Simulation summary

Crystal, Symmetry, Case, Functional, Result, measured
NaAu2, Fd-3m, -1% biaxial strain in the (001) plane, PET-MAD-S 1.6 (machine-learned potential), lowest optical phonon at the zone centre (negative if imaginary) 63.36 cm⁻¹, -
OsTcO6, P4/mmm, +1% uniaxial strain along [001], DFT (PBEsol), volume 13.1 Å³/atom, -
cubic germanium(II) telluride, Fm-3m, -, rev-vdW-DF2, volume 28.0 Å³/atom, volume 27.27 Å³/atom (diffraction)
ScBiMn2O6, R3, -, PET-OMat-S (machine-learned potential), volume 12.2 Å³/atom, -
Pt5Al3, Pbam, -2.4% biaxial strain in the (001) plane, MEAM (force field), "energy relative to the unstrained cell 16.55 meV/atom; mean in-plane stress, positive in tension -8.121 GPa", -
NaLiSe, F-43m, "-2.25% biaxial strain in the (001) plane, other dimensions held", GLLB-SC, electron effective mass 0.31 m_e, -
AgCu5Sn2, Pmm2, +0.8% biaxial strain in the (001) plane, DFT (PBEsol), volume 14.7 Å³/atom, -
CuRh2N2Cl2, R3m, +0.75% biaxial strain in the (11-20) plane, PET-OMAD-S (machine-learned potential), volume 13.8 Å³/atom, -